Computed values

cubic indium(III) nitride was studied in GFN1-xTB (tight binding) (remark: without LO-TO splitting), where its highest zone-center phonon equals 425 cm-1. Measurements on InN (F-43m) find a highest zone-centre phonon of 457 cm⁻¹ (film, Raman scattering).
FeSi-type cobalt monosilicide (+2.4% equibiaxial strain in (001)) was studied in PBEsol (remark: without LO-TO splitting), where its highest zone-center phonon equals 431 cm-1. Experimentally, unstrained CoSi (B20 cubic, P213) has a highest zone-centre phonon of 423.4 cm⁻¹ (single crystal, 40 K, inelastic neutron scattering).
Within CHGNet 0.3.0 (machine-learned potential), tetragonal Hf₂Ag [I4/mmm] (remark: doubtful: it relaxed to a cell whose proportions differ from the given one's by over 8%; without LO-TO splitting) is found to have a highest zone-center phonon of 126 cm-1.
L12 Au₃Li was studied in PBEsol (remark: without LO-TO splitting), where its highest zone-center phonon equals 304 cm-1.
hexagonal-diamond Ge [P63/mmc] (+0.8% uniaxial strain along [11-20]) was studied in PBEsol (remark: without LO-TO splitting), where its highest zone-center phonon equals 287 cm-1. Experiment gives unstrained Ge (4-layer polytype, P63/mmc) a highest zone-centre phonon of 299 cm⁻¹ (powder, Raman).
Within SevenNet-l3i5 (machine-learned potential), tetragonal Nb₂WCN₂ [I4mm] (remark: without LO-TO splitting) is found to have a highest zone-center phonon of 758 cm-1.
Within PBEsol, ScInGaN3 [Imm2] (+1.2% biaxial strain in the (001) plane) (remark: without LO-TO splitting) is found to have a highest zone-center phonon of 619 cm-1.
Within WC, a two-dimensional (2D) nanosheet of B₂PN (biaxially strained in plane by +1.5%) (remark: without LO-TO splitting) is found to have a highest zone-center phonon of 1182 cm-1.
Within PET-OMat-S (machine-learned potential), Nb2Ru3 [R-3m] (remark: without LO-TO splitting) is found to have a highest zone-center phonon of 212 cm-1.
Within PBEsol, In3Al2As4Sb [Cm] (remark: without LO-TO splitting) is found to have a highest zone-center phonon of 344 cm-1.
rhombohedral MoSTe [R3m] was studied in PBE+D3(BJ) (remark: without LO-TO splitting), where its highest zone-center phonon equals 410 cm-1.
hexagonal MoSeTe [P-6m2] (-4.5% equibiaxial strain in (0001)) was studied in r2SCAN+D3(BJ) (remark: without LO-TO splitting), where its highest zone-center phonon equals 358 cm-1.
Within r2SCAN, a sheet of GaTe (+1.5% biaxial strain in its plane) (remark: without LO-TO splitting) is found to have a highest zone-center phonon of 281 cm-1.
Within PBE, InGaPAs [Pmm2] (+1.5% biaxial strain in the (001) plane) (remark: without LO-TO splitting) is found to have a highest zone-center phonon of 299 cm-1.
Within r2SCAN, tetragonal ordered Ge₀.₇₅Si₀.₂₅ [P-4m2] (under uniaxial strain of +2% in the [001] direction, other dimensions fixed) (remark: without LO-TO splitting) is found to have a highest zone-center phonon of 397 cm-1.
Within PBE, tetragonal ordered InCl₀.₅Br₀.₅ [P4/mmm] (remark: without LO-TO splitting) is found to have a highest zone-center phonon of 126 cm-1.
Within MACE-MPA-0 (machine-learned potential), orthorhombic KScSn₂O₆ [Amm2] (remark: without LO-TO splitting) is found to have a highest zone-center phonon of 733 cm-1.
Within rVV10, trigonal ZrTe₂ (zirconium ditelluride) [P-3m1] (lattice fixed to that of IrTe₂) (remark: without LO-TO splitting) is found to have a highest zone-center phonon of 231 cm-1.
hexagonal Ni (nickel) [P6₃/mmc] was studied in MACE-MPA-0 (machine-learned potential) (remark: without LO-TO splitting), where its highest zone-center phonon equals 282 cm-1.
tetragonal ordered Hf₀.₅Zr₀.₅N [P4/mmm] was studied in PBE (remark: doubtful; without LO-TO splitting), where its highest zone-center phonon equals 502 cm-1.
tetragonal ZrGeSi₂O₈ [I-4] was studied in SevenNet-0+D3(BJ) (machine-learned potential) (remark: without LO-TO splitting), where its highest zone-center phonon equals 886 cm-1.
tetragonal ordered CdS₀.₅Se₀.₅ [P-4m2] (+1.5% equibiaxial strain in (001)) was studied in PET-OMat-S (machine-learned potential) (remark: without LO-TO splitting), where its highest zone-center phonon equals 228 cm-1.
Within PET-OMAD-S (machine-learned potential), trigonal Sn₃Zn₂CdS₃Se₃ [P31m] (remark: without LO-TO splitting) is found to have a highest zone-center phonon of 293 cm-1.
Within MACE-MPA-0 (machine-learned potential), Cd2PI [P3m1] (+2% uniaxial strain along [11-20]) (remark: without LO-TO splitting) is found to have a highest zone-center phonon of 294 cm-1.
MgTe [P63mc] was studied in PBEsol (remark: without LO-TO splitting), where its highest zone-center phonon equals 276 cm-1.
chalcopyrite AgAlSe2 [I-42d] (-1.5% biaxial strain in the (100) plane) was studied in PET-OMAD-S+D3(BJ) (machine-learned potential) (remark: without LO-TO splitting), where its highest zone-center phonon equals 369 cm-1.
Within PET-MAD-S 1.6 (machine-learned potential), Zr3Mo3C2N4 [P-3m1] (remark: without LO-TO splitting) is found to have a highest zone-center phonon of 642 cm-1.
Pb3HfTi2O9 [Cmmm] was studied in SevenNet-l3i5+D3(BJ) (machine-learned potential) (remark: without LO-TO splitting), where its highest zone-center phonon equals 790 cm-1.
Li2Lu [Fd-3m] was studied in WC (remark: without LO-TO splitting), where its highest zone-center phonon equals 452 cm-1.
Within SevenNet-0 (machine-learned potential), rhombohedral ordered CoGe₀.₂₅Si₀.₇₅ [R3] (remark: without LO-TO splitting) is found to have a highest zone-center phonon of 396 cm-1.
Within PET-OMat-S (machine-learned potential), tetragonal Mn₃Co₃Pt₂ [P-4m2] (remark: without LO-TO splitting) is found to have a highest zone-center phonon of 244 cm-1.
Within PET-OMat-S (machine-learned potential), hexagonal VBC [P-6m2] (remark: without LO-TO splitting) is found to have a highest zone-center phonon of 1029 cm-1.